Simulation summary

At the PET-OMAD-S (machine-learned potential) level, orthorhombic Ge₂Li₇ (Cmmm) shows a G_Hill of 24.36 GPa, a Young's modulus (Voigt–Reuss–Hill average) of 58.08 GPa, a Poisson's ratio νH in the Hill approximation of 0.192, a longitudinal sound velocity vl (polycrystalline) of 5.135 km/s, a polycrystalline shear wave velocity of 3.170 km/s and a Debye temperature from elastic constants of 424.4 K.

At the PET-MAD-S 1.6 (machine-learned potential) level, monoclinic Hf₃Pt₄Si (Pm) shows a G_Hill of 38.89 GPa, a Young's modulus (Voigt–Reuss–Hill average) of 108.1 GPa, a Poisson's ratio νH in the Hill approximation of 0.390, a longitudinal sound velocity vl (polycrystalline) of 3.705 km/s, a polycrystalline shear wave velocity of 1.573 km/s and a Debye temperature from elastic constants of 202.9 K.

At the MACE-MPA-0+D3(BJ) (machine-learned potential) level, rhombohedral Li₂O₆PTa (R3̄) shows a G_Hill of 121.4 GPa, a Young's modulus (Voigt–Reuss–Hill average) of 297.3 GPa, a c11 of 333.4 GPa, a c12 of 58.01 GPa, a c13 of 132.8 GPa and a c33 of 308.1 GPa.

According to SevenNet-l3i5 (machine-learned potential), Zr2S3Te (R-3m) has a G_Hill of 17.26 GPa, a Young's modulus (Voigt–Reuss–Hill average) of 44.92 GPa, a c11 of 55.59 GPa, a c12 of 23.57 GPa, a c13 of 26.91 GPa and a c33 of 78.10 GPa.

At the GGA-PBEsol level, cubic ordered Na₀.₇₅Li₀.₂₅Cl (P4̄3m) shows a G_Hill of 3.49 GPa, a Young's modulus (Voigt–Reuss–Hill average) of 9.86 GPa, a c11 of 21.22 GPa, a c12 of 17.94 GPa and a c44 of 5.75 GPa.

According to MACE-MPA-0 (machine-learned potential), trigonal Al₅BSb₆ (P3m1) has a G_Hill of 24.87 GPa, a Young's modulus (Voigt–Reuss–Hill average) of 65.21 GPa, a c11 of 89.90 GPa, a c12 of 42.43 GPa, a c13 of 36.43 GPa and a c33 of 108.0 GPa.

According to EAM (force field), monoclinic Co₅Fe₇Ni₂ (P2/m) has a G_Hill of 60.33 GPa and a Young's modulus (Voigt–Reuss–Hill average) of 161.8 GPa.

According to PET-OMAD-S (machine-learned potential), triclinic Al₂InN₆Sc₃ (P1) (P1 ordering) has a G_Hill of 118.6 GPa, a Young's modulus (Voigt–Reuss–Hill average) of 290.7 GPa, a maximum zone-centre phonon frequency ω_max of the modelled cell of 674.9 1/cm, a total energy with respect to the Cm-ordered phase of -5.229 meV/atom, a Poisson's ratio νH in the Hill approximation of 0.225 and a longitudinal sound velocity vl (polycrystalline) of 8.093 km/s.

According to PET-OMat-S (machine-learned potential), monoclinic ordered In₀.₂₅Sc₀.₂₅Al₀.₅N (Pm) has a G_Hill of 75.41 GPa, a Young's modulus (Voigt–Reuss–Hill average) of 194.2 GPa, a Poisson's ratio νH in the Hill approximation of 0.288, a longitudinal sound velocity vl (polycrystalline) of 7.585 km/s, a polycrystalline shear wave velocity of 4.139 km/s and a Debye temperature from elastic constants of 588.8 K.

At the CHGNet 0.3.0 (machine-learned potential) level, NbAs (I41md) (on the lattice of NbP) shows a G_Hill of 47.97 GPa, a Young's modulus (Voigt–Reuss–Hill average) of 136.3 GPa, a c11 of 364.0 GPa, a c12 of 293.6 GPa, a c13 of 265.5 GPa and a c33 of 283.8 GPa.

At the r²SCAN level, trigonal ordered Hg₀.₂₅Zn₀.₇₅S₀.₅Se₀.₅ (P3m1) shows a G_Hill of 25.77 GPa, a Young's modulus (Voigt–Reuss–Hill average) of 68.34 GPa, a c11 of 98.68 GPa, a c12 of 49.30 GPa and a c13 of 41.50 GPa.

According to GGA-PBE, monoclinic ordered In₀.₅Ga₀.₅As (Cm) (remark: doubtful) has a G_Hill of 30.57 GPa, a Young's modulus (Voigt–Reuss–Hill average) of 77.11 GPa, a Poisson's ratio νH in the Hill approximation of 0.261, a calculated Vickers hardness (empirical relation) of 4.617 GPa, a longitudinal sound velocity vl (polycrystalline) of 4.255 km/s and a polycrystalline shear wave velocity of 2.419 km/s.

According to SevenNet-0 (machine-learned potential), Ir3Co5 (Fmm2) has a G_Hill of 52.08 GPa, a Young's modulus (Voigt–Reuss–Hill average) of 145.7 GPa, a Poisson's ratio νH in the Hill approximation of 0.399, a longitudinal sound velocity vl (polycrystalline) of 4.573 km/s, a polycrystalline shear wave velocity of 1.877 km/s and a Debye temperature from elastic constants of 274.5 K.

At the PET-OMat-S+D3(BJ) (machine-learned potential) level, Ti2Ni2AlP (R3m) shows a G_Hill of 85.81 GPa, a Young's modulus (Voigt–Reuss–Hill average) of 215.9 GPa, a c11 of 260.0 GPa, a c12 of 95.97 GPa, a c13 of 88.70 GPa and a c33 of 273.0 GPa.

According to PET-OMAD-S (machine-learned potential), monoclinic C₂SiW (Cm) has a G_Hill of 85.60 GPa, a Young's modulus (Voigt–Reuss–Hill average) of 228.0 GPa, a Poisson's ratio νH in the Hill approximation of 0.332, a longitudinal sound velocity vl (polycrystalline) of 6.330 km/s, a polycrystalline shear wave velocity of 3.175 km/s and a Debye temperature from elastic constants of 469.2 K.

According to r²SCAN, In3GaSb2As2 (P-4m2) (remark: doubtful) has a G_Hill of 22.90 GPa, a Young's modulus (Voigt–Reuss–Hill average) of 59.88 GPa, a c11 of 78.32 GPa, a c12 of 37.02 GPa, a c13 of 39.29 GPa and a c33 of 78.05 GPa.

According to GGA-PBEsol, rhombohedral germanium monotelluride has a G_Hill of 33.26 GPa, a Young's modulus (Voigt–Reuss–Hill average) of 79.82 GPa, a c11 of 106.8 GPa, a c12 of 18.31 GPa and a c13 of 26.15 GPa. In the lab, it shows a shear modulus of 20 GPa (resonant ultrasound spectroscopy at room temperature) and a Young's modulus of 50.9 GPa (resonant ultrasound spectroscopy at room temperature).

At the MACE-MPA-0+D3(BJ) (machine-learned potential) level, monoclinic PtS₄Zr (P2/m) shows a G_Hill of 21.47 GPa, a Young's modulus (Voigt–Reuss–Hill average) of 56.45 GPa and a Poisson's ratio νH in the Hill approximation of 0.314.

At the MACE-MPA-0 (machine-learned potential) level, trigonal Co₃PdPt₂ (P3m1) shows a G_Hill of 84.29 GPa, a Young's modulus (Voigt–Reuss–Hill average) of 223.2 GPa, a c11 of 358.5 GPa, a c12 of 157.3 GPa, a c13 of 133.6 GPa and a c33 of 341.8 GPa.

At the GFN1-xTB (tight binding) level, rock salt gallium(III) arsenide (Fm3̄m) shows a G_Hill of 21.48 GPa, a Young's modulus (Voigt–Reuss–Hill average) of 58.30 GPa and an energy difference ΔE with respect to the zincblende phase of 213.9 meV/atom. Experimentally, GaAs (F-43m) has a shear modulus of 46.6 GPa. Experimentally, GaAs (zincblende, F-43m) has a Young's modulus of 120 GPa.

According to MACE-MPA-0 (machine-learned potential), rhombohedral HfN₄NbZr₂ (R3m) has a G_Hill of 115.8 GPa, a Young's modulus (Voigt–Reuss–Hill average) of 303.9 GPa, a c11 of 413.9 GPa, a c12 of 180.3 GPa, a c13 of 211.4 GPa and a c33 of 392.0 GPa.

At the MACE-MPA-0 (machine-learned potential) level, orthorhombic O₅SnW (Pmn2₁) shows a G_Hill of 59.66 GPa, a Young's modulus (Voigt–Reuss–Hill average) of 158.7 GPa, a Poisson's ratio νH in the Hill approximation of 0.330, a longitudinal sound velocity vl (polycrystalline) of 6.137 km/s, a polycrystalline shear wave velocity of 3.089 km/s and a Debye temperature from elastic constants of 422.8 K.

According to MACE-MPA-0 (machine-learned potential), tetragonal NbO₆RuSr₂ (P4/mbm) has a G_Hill of 56.39 GPa, a Young's modulus (Voigt–Reuss–Hill average) of 149.5 GPa, a maximum zone-centre phonon frequency ω_max of the modelled cell of 730.3 1/cm and a total energy with respect to the I4/m-ordered phase of 17.21 meV/atom.

According to MACE-MPA-0+D3(BJ) (machine-learned potential), monoclinic AgAsH₄O₄ (P2/m) has a G_Hill of 14.93 GPa, a Young's modulus (Voigt–Reuss–Hill average) of 40.19 GPa and a Poisson's ratio νH in the Hill approximation of 0.345.